Simulation summary

- Ga₄GeS₄ in Cc: HSE06 hybrid DFT calculated least direct gap 2.87 eV
- BaCaO₄Si in P3m1: r2SCAN, of the electrons alone, at long wavelengths refractive index 1.793, birefringence 0.051
- K2YScO4 in P2/m: r2SCAN meta-GGA static dielectric constant 17.8
- GeNiSiTh in Cmcm: GGA-PBEsol formation energy -0.84 eV per atom
- CaPbZn in P6₃mc: r2SCAN meta-GGA volume 24.8 Å³ per atom
- AsCsMg in P4/nmm: r2SCAN+rVV10 formation energy -0.86 eV per atom
- zinc-blende ZnSe in F-43m: r2SCAN meta-GGA electronic permittivity by r2SCAN 6.43 [experimental value: electronic permittivity 5.9]
- AsLiO₇P₂ in P1̄: r2SCAN meta-GGA formation energy -2.08 eV per atom
- Br₃CsI₃ in P1: at 0 K, r2SCAN+rVV10 largest clamped Pockels coefficient r 15.04 pm/V, clamped n³r in the best direction 141.4 pm/V, largest clamped n³r over the permittivity along the field 12.39 pm/V
- NbSe in P6̄m2: r2SCAN meta-GGA volume 17.9 Å³ per atom
- BaSi6 in Cmcm: PBEsol, at 300 K with vibrations volume at 300 K with vibrations by PBEsol 19.69 Å³ per atom [experimental value: volume 19.84 Å³/atom (293 K, diffraction)]
- Nb₂O₆Sr in Pbcn: r2SCAN+rVV10 density 5.14 g/cm³, energy above competing phases 15 meV/atom, cohesive energy 6.78 eV/atom [experimental value: Nb2O6Sr (monoclinic, P21/c): density 5.11 g/cm³ (298 K)]
- Sr2ZnSb2 in P-6m2: r2SCAN+rVV10 volume 32.1 Å³ per atom
- cubic perovskite SrNbO3 in Pm-3m, wavelength: 633, thickness: 10: PBE, for the best-conducting or the mean polarisation energy of the lowest plasmon for the best-conducting or the mean polarisation 2.09 eV
- AlLiPo₂ in P4̄m2: r2SCAN+rVV10 formation energy -0.53 eV per atom
- NaHfSe2 in P-3m1: DFT-LDA density 7.12 g/cm³, states at Fermi level 0.40 per eV per atom
- Sn2TaMoS4 in P-6m2: r2SCAN, from the optical spectrum plasma energy of the free electrons 4.75 eV
- rhombohedral LaOF in R-3m: r2SCAN meta-GGA highest vibration at Γ, without the longitudinal shift 451 cm⁻¹, strongest Raman line between 120 and 400 cm⁻¹ 372 cm⁻¹, scattering efficiency of the strongest Raman line between 120 and 400 cm⁻¹ 216.5 10⁻⁹ per cm and steradian, scattering efficiency of all the Raman lines between 120 and 400 cm⁻¹, longitudinal ones aside 353.0 10⁻⁹ per cm and steradian, share of the strongest Raman line between 120 and 400 cm⁻¹ in the spectrum's area 51 %
- AlBaHSi in P3m1, carriers: holes, per-atom: 0.05: r2SCAN meta-GGA superconducting temperature with 0.05 holes per atom in r2SCAN 4.1 K, superconducting temperature by anisotropic theory with 0.05 holes per atom in r2SCAN 3.9 K, electron-phonon coupling λ with 0.05 holes per atom in r2SCAN 0.56, logarithmic mean energy of the phonons that couple with 0.05 holes per atom in r2SCAN 24.6 meV
- AgMgAuO4 in Imma: r2SCAN meta-GGA net magnetic moment 0.00 μB per atom
- Ba₃PbS₄ in I4/mmm: r2SCAN with spin-orbit coupling spin splitting at the valence edge in r2SCAN 0.000 meV, Rashba coefficient of the valence edge in r2SCAN 0.00 eV Å, spin splitting at the conduction edge in r2SCAN 0.000 meV, Rashba coefficient of the conduction edge in r2SCAN 0.00 eV Å, valley splitting of the valence edge in r2SCAN 0.000 meV
- Na2Zr(OH)6 in P-3: r2SCAN meta-GGA electronic permittivity 2.65
- CrSeI in F-43m: r2SCAN meta-GGA largest atomic moment 3.01 μB, magnetisation 0.42 T, lead of parallel spins over the best other order 4 meV per magnetic atom
- SbTi₂Zr in P4₂/mmc: r2SCAN meta-GGA largest atomic moment 0.78 μB, magnetisation 0.00 T, size of the spin polarisation at Fermi level 0.0 %, lead of parallel spins over the best other order -10 meV per magnetic atom